At the GFN1-xTB (tight binding) level, monoclinic CSi7 (space group Cm) ((001)-plane biaxial strain: -1.5%) shows a density of states within about 0.2 eV of the Fermi energy of 0.038 states/eV per atom, an E_strain of 4.890 meV/atom and an average in-plane normal stress (+ tensile, − compressive) of -2.794 GPa.
According to RPBE, tetragonal CaPd2As2 (space group I4/mmm) has a density of states within about 0.2 eV of the Fermi energy of 0.364 states/eV per atom.
At the PBE+D3(BJ) level, trigonal Al4TeSe2S (space group P3) shows a direction-averaged hole mass mh (harmonic mean) of 0.460 mₑ and an energy difference ΔE with respect to the P3m1 ordered configuration of -28.98 meV/atom.
At the PBEsol level, RuMoCN (space group P-6m2) (at 4 GPa) shows a lattice constant a of 2.854 Å, a c-axis length of 11.06 Å, a D_calc of 9.489 g/cm^3, a mean NN distance of 2.125 Å, a shortest center-to-vertex distance in the N coordination polyhedron of 2.111 Å and a first-shell N bond distance (max.) of 2.202 Å.
According to PBE, HfZrGeSiO8 (space group I-4) has a calculated min. direct gap of 4.306 eV.
At the PBEsol+U level, rhombohedral ScBi2FeO6 (space group R3) shows a direction-averaged hole mass mh (harmonic mean) of 1.573 mₑ and a largest local spin magnetic moment μ_spin of 4.182 μ_B.
According to PBEsol, t-hafnium(IV) oxide has an isotropic shear modulus μ (Hill approximation) of 69.64 GPa, an E_VRH of 187.3 GPa, a c11 of 387.8 GPa, a c12 of 239.7 GPa and a c13 of 73.08 GPa. As measured, HfO2 (P21/c) has a shear modulus of 109.2 GPa (powder, sonic resonance at room temperature). As measured, HfO2 (monoclinic, P21/c) has a Young's modulus of 246 GPa (ceramic, 298 K).
According to PBEsol, monoclinic Sc5Al3N8 (space group C2/m) (remark: doubtful) has a me* of 0.31 mₑ.
At the WC level, trigonal Ti2CrN3 (space group P-3m1) (in the Ti2MoN3 lattice) shows a density of states within about 0.2 eV of the Fermi energy of 0.508 states/eV per atom, a spin polarisation of the electronic states near the Fermi level of 15.46 % and a largest local spin magnetic moment μ_spin of 2.220 μ_B.
According to Stillinger-Weber (force field), trigonal Hg4Se3Te (space group P3m1) (remark: without LO-TO splitting) has a maximum zone-center phonon frequency (no LO-TO splitting) of 212 cm-1.
At the WC level, tetragonal Cs2AuInBr6 (space group P4/mmm) shows a calculated VBM–CBM gap of 0.00 eV.
At the rVV10 level, trigonal Fe2PdMn (space group P3m1) ((0001)-plane biaxial strain: -1%) (remark: not the ground state; doubtful) shows a calculated VBM–CBM gap of 0.00 eV.
At the SevenNet-l3i5 (machine-learned potential) level, MnFe3 (space group Cmmm) (remark: without LO-TO splitting) shows a maximum zone-center phonon frequency (no LO-TO splitting) of 167 cm-1.
According to PBE, Ho2SmFe2Ga7 (space group Amm2) has a lattice constant a of 4.166 Å, a length of lattice vector b of 4.169 Å and a c-axis length of 26.31 Å.
According to PBE, monoclinic CdSiO3 (cadmium metasilicate) (space group C2/m) (remark: doubtful) has a direction-averaged hole mass mh (harmonic mean) of 1.387 mₑ.
According to MS2, L12 Fe3Ni (space group Pm-3m) (in the Fe3Ga lattice) has a density of states within about 0.2 eV of the Fermi energy of 1.059 states/eV per atom, an avg. Fermi velocity vF of 3.049 10⁵ m/s, a spin polarisation of the electronic states near the Fermi level of -72.07 % and a largest local spin magnetic moment μ_spin of 2.733 μ_B.
At the rev-vdW-DF2 level, NaCl-type stannous telluride shows a V/N of 33.8 Å^3/atom. Experiment gives SnTe (Fm-3m) a volume of 31.55 Å³/atom (diffraction).
At the AM05 level, trigonal Cd2AsBr (space group P3m1) shows an isotropic shear modulus μ (Hill approximation) of 7.08 GPa, an E_VRH of 19.42 GPa, a c11 of 58.06 GPa, a c12 of 43.53 GPa, a c13 of 9.63 GPa and a c33 of 24.57 GPa.
At the PBEsol level, 4H-ZnS (space group P63mc) (started as P63mc (form 2)) shows a ΔHf of -0.81 eV per atom. Experimentally, ZnS (F-43m) has a formation enthalpy of -206.1 kJ/mol.
According to SevenNet-l3i5 (machine-learned potential), monoclinic GeHf2N4 (space group P21/m) (remark: without LO-TO splitting) has a maximum zone-center phonon frequency (no LO-TO splitting) of 788 cm-1.
At the HSE06 level, rock salt sodium bromide (space group Fm-3m) ((001)-plane biaxial strain: +1.5%) shows a calculated min. direct gap of 5.360 eV. As measured, unstrained NaBr (rock-salt, Fm-3m) has a band gap of 7.5 eV (approximate).
According to PBE, orthorhombic SnPtS2Se2 (space group Imm2) has a calculated VBM–CBM gap of 0.49 eV.
According to GLLB-SC, HfZrO4 (space group Cmmm) (+1% biaxial strain in the (001) plane) (remark: doubtful) has a me* of 1.00 mₑ.
According to PBEsol, trigonal Ti3Nb3Al2C4 (space group P3m1) (+2% axial strain in the [11-20] direction) has an average Poisson strain of -0.475 %.
According to PBE, monoclinic CdP4 (cadmium tetraphosphide) (space group P21/c) (ε = +2.25% along [001], all other strain components zero) (remark: doubtful: it includes the strain energy of another functional's geometry) has an E_strain of -5.182 meV/atom.
According to PBE, cubic FeCoAgPb (space group F-43m) (at 6 GPa) has a net magnetization of 1.02 μ_B/atom.
At the HSE06 level, a two-dimensional crystal of ScInSe2Te (remark: doubtful) shows an E_vac − E_CBM of 5.32 eV.
According to BLYP, InGaAlN3 (space group P3m1) (remark: doubtful: it includes the strain energy of another functional's geometry) has a ΔHf of -0.64 eV per atom.
According to MACE-MPA-0 (machine-learned potential), orthorhombic Zr2Nb3CN4 (space group Immm) ((001)-plane biaxial strain: -1%) has an E_strain of 3.079 meV/atom and an average in-plane normal stress (+ tensile, − compressive) of -4.263 GPa.
At the PET-OMat-S+D3(BJ) (machine-learned potential) level, Cu2BiSbS4 (space group P21/m) shows a V/N of 20.7 Å^3/atom.
At the PBE level, trigonal Zr4BNS2 (space group P-3m1) (remark: doubtful) shows a density of states within about 0.2 eV of the Fermi energy of 0.151 states/eV per atom.
According to PBE, Ga3PO7 (space group R3m) (+1% biaxial strain in the (0001) plane) has a lattice constant a of 8.105 Å, a c-axis length of 6.760 Å, a D_calc of 4.561 g/cm^3, a mean NN distance of 1.738 Å, a shortest center-to-vertex distance in the O coordination polyhedron of 1.530 Å and a first-shell O bond distance (max.) of 1.925 Å. Experimentally, unstrained Ga3PO7 (R3m) has a density of 4.807 g/cm³ (single crystal, 293 K, X-ray density, single-crystal XRD). Experimentally, unstrained Ga3PO7 (trigonal, R3m) has a = 7.885, c = 6.727 Å.